First-principles data

formula & space group & system & functional & remark & result & lab value \\
\hline
Lu$_3$K$_3$SeS$_5$ & #157 & - & HSE06 & - & density 4.723 g/cm³; mean distance to the nearest neighbour 2.841 Å; lattice constant a 6.868 Å; lattice constant c 7.586 Å; mean distance from Se to its 3 nearest neighbours 2.831 Å; mean distance from S to its 3 nearest neighbours 2.717 Å & - \\
LiNaTeO$_4$ & #82 & uniaxially strained by +1.6% along [110] & B3LYP & - & calculated smallest direct gap 5.087 eV; energy relative to the unstrained cell 0.316 meV/atom; uniaxial stress, positive in tension 0.380 GPa & - \\
Ag$_2$CsCl$_3$ & #71 & - & HSE06 & - & calculated band gap 3.13 eV & - \\
AlB2-type ZrB2 & P6/mmm & - & LDA & - & volume 9.9 Å³/atom & volume 10.18 Å³/atom (diffraction) \\
SnZrTiS$_2$Se$_4$ & #8 & - & BEEF-vdW & - & formation energy -0.95 eV/atom & - \\
PdPt$_3$ & #65 & - & HISS+SOC & - & density of states within about 0.2 eV of the Fermi level 1.060 states/eV per atom; mean Fermi velocity 4.007 10⁵ m/s & - \\
Zn$_3$Be$_2$Se$_4$Te & #160 & - & HSE06 & without LO-TO splitting & highest zone-center phonon 544 cm-1 & - \\
CoNb$_3$ & #225 & - & HISS & - & bulk modulus 198 GPa & - \\